Computed values

Crystal & Space group & Case & Functional & Remark & Mean atomic volume [Å³/atom] & experiment \\
\hline
rhombohedral BiNiO3 (bismuth nickelate) & R3c & under uniaxial strain of +2% in the [0001] direction & r²SCAN & - & 11 & - \\
MoAu7 & P-6m2 & - & PET-OMat-S (machine-learned potential) & - & 18 & - \\
cubic Be5Fe & F-43m & under uniaxial strain of -1.5% in the [001] direction & r²SCAN & - & 8 & - \\
tetragonal Sc5Ag4Al & P4/mmm & (100) in-plane biaxial strain of +0.75% & PET-OMat-S (machine-learned potential) & - & 20 & - \\
tetragonal Ru4CuAl5 & P4/mmm & under uniaxial strain of -1.5% in the [100] direction & PBEsol & - & 13 & - \\
tetragonal MnN (manganese mononitride) & I4/mmm & - & LDA & - & 8 & - \\
tetragonal Y2ZnSi & P4/mmm & - & SevenNet-0 (machine-learned potential) & - & 22 & - \\
trigonal Ga8P4As3Sb & P3m1 & under uniaxial strain of +1% in the [11-20] direction & r²SCAN & - & 22 & - \\
orthorhombic V3FeN & Cmcm & - & MACE-MPA-0 (machine-learned potential) & - & 11 & - \\
n = 2 Ruddlesden–Popper Sr3Ti2O7 & - & (100) in-plane biaxial strain of +0.75% & PBEsol & - & 13 & unstrained Sr3Ti2O7 (I4/mmm): volume 12.92 Å³/atom (diffraction) \\
trigonal RbKPb2P2 & P3m1 & - & HSE06 & - & 33 & - \\
C18H8B2N4O4 & P-1 & at 1 GPa & r²SCAN+rVV10 & - & 10 & C18H8B2N4O4 (P-1) at ambient pressure: volume 11.64 Å³/atom (173 K, diffraction) \\
tetragonal La2In2Ge2O & I4/mmm & - & HSE06 & - & 24 & - \\
tetragonal In2Cu2Sn3 & I4/mmm & - & PET-OMat-S (machine-learned potential) & - & 22 & - \\
orthorhombic Nb2PtPd3 & Pmm2 & (100) in-plane biaxial strain of -0.75% & r²SCAN & - & 16 & - \\
fcc ruthenium & - & (111) in-plane biaxial strain of +1% & EAM (force field) & - & 14 & unstrained Ru (P63/mmc): volume 13.57 Å³/atom (diffraction) \\
Sc7Ge2Te2 & Imm2 & +0.75% uniaxial strain along [001] & r²SCAN & - & 23 & - \\
C8H6N2O2S4 & P-1 & at 6 GPa & r²SCAN+rVV10 & - & 10 & C8H6N2O2S4 (P-1) at ambient pressure: volume 12.81 Å³/atom (298 K, diffraction) \\
Ge2Si3 & Imma & - & r²SCAN & - & 21 & - \\
monoclinic Ge (germanium) & C2/m & - & Tersoff (force field) & - & 25 & Ge (Fd-3m): volume 22.64 Å³/atom (298 K, diffraction) \\
orthorhombic Mg3P2O8 & Cmce & (001) in-plane biaxial strain of +2% & PET-MAD-S 1.6 (machine-learned potential) & - & 10 & unstrained Mg3P2O8 (P21/c): volume 10.99 Å³/atom (diffraction) \\
hexagonal Co3Ni & P-6m2 & (0001) in-plane biaxial strain of +0.5% & r²SCAN-L & - & 11 & - \\
Li2ZnTi3O8 & P213 & -0.8% biaxial strain in the (001) plane & rigid-ion Morse (force field) & - & 11 & - \\
TaMoSi2C4 & P3m1 & P3m1 order with 30% unlike pairs & PBEsol & - & 12 & - \\
MoSiC2 & P-4m2 & at 5 GPa & r²SCAN & - & 11 & - \\
trigonal HfNbSe4 & P-3m1 & - & vdW-DF3-opt2 & - & 23 & - \\
orthorhombic Zr5C4O & Immm & - & AM05 & - & 13 & - \\
tetragonal FePdPt2Ni4 & P-4m2 & at a pressure of 3 GPa & CHGNet 0.3.0 (machine-learned potential) & - & 13 & - \\
tetragonal Sc3Cu2Cd & P4/mmm & - & PBEsol & - & 18 & - \\
trigonal SiBi4Se7 & P-3m1 & - & rVV10 & - & 29 & - \\
monoclinic C6F6 & P21/c & - & PET-MAD-S 1.6+D3(BJ) (machine-learned potential) & doubtful: it relaxed to a cell whose proportions differ from the given one's by over 8% & 12 & C6F6 (I41/a): volume 12.62 Å³/atom (125 K, diffraction) \\
orthorhombic Be8HfTa3 & Fmmm & - & PBEsol+SOC & - & 12 & - \\